Simulation summary

Within PBE, SnHgSr4S6 (space group P-3m1) is found to have a computed E_g of 1.3 eV.

VCuOTe (space group P4/nmm) was studied in PBE, where its density of states N(E) averaged over approximately E_F ± 0.2 eV equals 0.467 states/eV per atom, its spin polarization P close to the Fermi level equals 73.25 % and its largest on-site spin moment equals 1.816 μB.

Within r²SCAN, Zr3Si5C8 (space group P3m1) is found to have a conduction-band effective mass of 0.89 m0.

Within MACE-MPA-0 (machine-learned potential), As2AlNP2 (space group P3m1) (remark: doubtful: it relaxed to a cell whose proportions differ from the given one's by over 8%) is found to have a minimum optical phonon frequency ω_min at the Γ point (imaginary modes negative) of 34.01 1/cm.

Within PBEsol, rock-salt PbTe (space group Fm-3m) (remark: without LO-TO splitting) is found to have a highest phonon wavenumber at q = 0 (without LO–TO splitting) of 45 1/cm. Measurements on PbTe (Fm-3m) find a highest zone-centre phonon of 18 cm⁻¹ (rock salt, 5 K, optical spectroscopy).

MnCoP (space group P-62m) (+1.5% [1-100] uniaxial strain) was studied in MACE-MPA-0 (machine-learned potential), where its average volume per atom equals 11 Å³ per atom. In the lab, unstrained MnCoP (Pnma) shows a volume of 11.64 Å³/atom (diffraction).

Within PBE, TaTi (space group Cmmm) (-0.5% isotropic strain within the (010) plane) is found to have a unit-cell parameter a of 3.269 Å, a lattice parameter b of 4.666 Å, a c-axis length of 4.613 Å, a mass density of 10.80 g/cm³, an average nearest-neighbour interatomic distance of 2.827 Å and a shortest Ti–neighbor distance in the first coordination shell of 2.827 Å.

Within PBE, TlPb3 (space group Fm-3m) is found to have a computed E_g of 0.0 eV.

C15 yttrium dialuminide (+1.5% isotropic strain within the (001) plane) was studied in PET-OMAD-S (machine-learned potential), where its average volume per atom equals 20 Å³ per atom.

Within PBEsol, In4PAsSb2 (space group Cm) (+3% isotropic strain within the (001) plane) (remark: doubtful) is found to have a density of states N(E) averaged over approximately E_F ± 0.2 eV of 0.044 states/eV per atom.

Within PBE, SrAl2ZrO6 (space group P4/mmm) is found to have a computed E_g of 1.8 eV.

Within r²SCAN, Sc2YLaO6 (space group Cm) is found to have an average volume per atom of 13 Å³ per atom.

Within r²SCAN, ZnFeS3O8 (space group C2) is found to have a total magnetic moment per atom of 0.0 μ_B/atom.

Within r²SCAN, Sc2Al2C2Sn (space group R3m) is found to have an average volume per atom of 17 Å³ per atom.

alpha-quartz SiO2 (space group P3221) (+3% uniaxial strain along [0001]) was studied in PBE, where its minimum optical phonon frequency ω_min at the Γ point (imaginary modes negative) equals 106.2 1/cm, its direction-averaged optical dielectric constant equals 2.390, its directionally averaged long-wavelength refractive index equals 1.546 and its birefringence (n_e − n_o) equals 0.019. Experimentally, unstrained SiO2 (quartz, P3121) has a refractive index of 1.553 (at 589.3 nm, 293 K) and a size of the birefringence of 0.0091 (single crystal, at 600 nm). Experimentally, unstrained SiO2 (α-quartz, P3121) has an electronic permittivity of 2.4.

ZnCuO2 (space group P-4m2) was studied in PBE (remark: without LO-TO splitting), where its highest phonon wavenumber at q = 0 (without LO–TO splitting) equals 485 1/cm.

Sn2PdAu (space group P-31m) was studied in MACE-MPA-0 (machine-learned potential), where its elastic stiffness c44 equals 26.93 GPa, its Hill-averaged Poisson ratio equals 0.380, its longitudinal sound speed in the polycrystalline material equals 3.299 km/s, its polycrystalline transverse sound velocity equals 1.452 km/s and its θ_D from elastic constants equals 173.6 K.

HfSnSe4 (space group P-3m1) (at 3 GPa) was studied in PBE+D3(BJ), where its average volume per atom equals 23 Å³ per atom.

Within LAK, Bi2PtSnO6 (space group R-3) (remark: doubtful: it includes the strain energy of another functional's geometry) is found to have a ΔE_f of -1.1 eV atom⁻¹.

Within r²SCAN, Ta4Pb4C5Ge3 (space group P3m1) (remark: doubtful: it includes the strain energy of another functional's geometry) is found to have a ΔE_f of 0.8 eV atom⁻¹.

Within PBE, W2CsS6 (space group Fd-3m) is found to have an average volume per atom of 28 Å³ per atom.

Within PBEsol+D3(BJ), BeHg2Cd2Te5 (space group R3m) is found to have a directional harmonic mean hole mass ⟨1/m_h*⟩⁻¹ of 0.128 m0.

Within PBEsol, VTaK2O6 (space group Amm2) is found to have a unit-cell parameter a of 7.593 Å, a lattice parameter b of 5.653 Å, a c-axis length of 5.726 Å, a mass density of 5.487 g/cm³, an average nearest-neighbour interatomic distance of 1.996 Å and a shortest K–neighbor distance in the first coordination shell of 2.704 Å.

Within SevenNet-l3i5 (machine-learned potential), Hf2LaNaO6 (space group P4/mmm) is found to have an average volume per atom of 14 Å³ per atom.